First-principles data

GaAlP2 [R3m], +2.4% biaxial strain in the (0001) plane by PET-OMAD-S (machine-learned potential) → V/N 21.0 Å³ per atom
quartz (silica) [#154], -1% isotropic strain within the (0001) plane by Tersoff (force field) → strain energy 0.912 meV per atom, ⟨σ_∥⟩ (tension positive) -1.067 GPa
InAlAsSb [Pm], +2.25% uniaxial strain along [100] by r2SCAN → V/N 29.1 Å³ per atom
Ag2CoSnO4 [C2/m], spins alternating (010) planes by PBE → density ρ 6.825 g/cm^3, average nearest-neighbor distance ⟨d_NN⟩ 2.099 Å
PbMgSSe [#156] by PET-MAD-S 1.6 (machine-learned potential) → ΔE_f -0.97 eV per atom
Ga3AlN4 [Pmc21], -1.5% uniaxial strain along [100] by PBE → calculated smallest valence-to-conduction band gap at the same k-point 2.184 eV [lab value: Ga3AlN4 (alloy, P63mc): band gap = 3.95 eV (film, 106 nm, 300 K, spectroscopic ellipsometry)]
lithium silver fluoride Li₄AgF₅ [#139] by vdW-DF-cx → effective mass of electrons 0.88 m₀
In₂TeSe, 2D sheet, in-plane uniaxial ε = +2%, ⊥ shortest lattice translation by r2SCAN → strain energy 2.253 meV per atom, σ_2D (uniaxial, tensile positive) 0.941 N/m
hafnium carbide [#225], in the TiC lattice by PBE → electronic density of states near the Fermi level (within about 0.2 eV) 0.126 states/eV per atom
CZTSe [#121], +1.5% isotropic strain within the (100) plane by PET-OMat-S+D3(BJ) (machine-learned potential) → strain energy 1.883 meV per atom, ⟨σ_∥⟩ (tension positive) 0.881 GPa
indium aluminum phosphide In₅Al₃P₈ [#160], R3m ordered phase, 12% dissimilar pairs by PBEsol → ΔE_f -0.32 eV per atom
strontium aluminum hafnium oxide SrAl₂HfO₆ [#123] by PBEsol → V/N 9.9 Å³ per atom
scandium gallium aluminum nitride Sc₃Ga₂Al₃N₈ [#6] by LDA → calculated energy gap 2.76 eV
yttrium scandium indium nitride Y₃Sc₄InN₈ [#6] by vdW-DF-C09 → calculated smallest valence-to-conduction band gap at the same k-point 0.433 eV
AlBN₂ [#25] by rev-vdW-DF2 → effective mass of electrons 0.46 m₀
lanthanum yttrium sulfide [#156], +1% [112̄0] uniaxial strain by GW (G0W0 from PBE) → calculated smallest valence-to-conduction band gap at the same k-point 3.059 eV [lab value: unstrained LaYS3 (P21/m): band gap = 2.0 eV (at an unstated temperature)]
thallium carbide Tl₄C₃ [#166] by PET-MAD-S 1.6 (machine-learned potential) → ΔE_f 1.49 eV per atom
copper gallium aluminum oxide CuGa₂Al₃O₈ [#8], +1.12% shear, axes [001] and [010] by PBE → strain energy 0.289 meV per atom, shearing stress (τ) 0.722 GPa
BeCd₃Se₂Te₂ [#156] by PBE0@PBE → calculated energy gap 1.79 eV
yttrium lutetium oxide YLuO₃ [#164] by MACE-MPA-0 (machine-learned potential) → G_VRH 53.36 GPa, isotropic Young's modulus in the Voigt–Reuss–Hill (VRH) scheme 143.8 GPa, C11 265.1 GPa, C12 147.5 GPa, C13 107.5 GPa, C33 192.3 GPa
L12 LaSn3 [Pm-3m] by PBEsol (remark: without LO-TO splitting) → ω_max(Γ) 147 cm^-1
indium arsenide, -2% isotropic strain within the (001) plane by GFN1-xTB (tight binding) → strain energy 3.107 meV per atom, ⟨σ_∥⟩ (tension positive) -0.906 GPa
sodium zinc oxide NaZnO₄ [#10], +1.5% axial strain along [010] at fixed cross-section by LDA → electronic density of states near the Fermi level (within about 0.2 eV) 0.734 states/eV per atom, strain energy 1.119 meV per atom, uniaxial tensile stress (negative in compression) 1.907 GPa
WNbCo₆ intermetallic [#187] by PBE → ΔE_f -0.11 eV per atom